DFT results

Experimentally, SmPO4 (P21/c) has b = 6.89 Å (powder X-ray diffraction, on the paper's own axes).
Q: What does HSE06+D3 give for SmPO4 in P21/c?
A: The unit cell dimension a is 6.308 Å, the b lattice parameter is 6.848 Å, the lattice parameter c is 7.989 Å and the unit-cell angle β is 126.19 degrees.

Experimentally, Sr2Nb2O7 (Cmc21) has a refractive index of 2.06 (at 589 nm, least principal value).
Q: What does PBE0 give for layered perovskite Sr<sub>2</sub>Nb<sub>2</sub>O<sub>7</sub> in Cmc2<sub>1</sub>, no. 36 (remark: of the electrons alone, at long wavelengths)?
A: The refraction index is 2.01 and the Δn is 0.100.

Experiment gives NiAl (Pm-3m) a formation enthalpy of -120 kJ/mol, or -0.61 eV/atom (B2).
Q: What does RPBE give for B2 NiAl?
A: The heat of formation is -0.6 eV/atom.

In the lab, CaFeSi2O6 (C2/c) shows a static permittivity of 9 (hedenbergite).
Task: estimate the PBEsol+U result for hedenbergite (CaFeSi<sub>2</sub>O<sub>6</sub>) (remark: on the crystal relaxed again in that, with a U of 3.5 eV on Fe).
Answer: static dielectric constant κ 10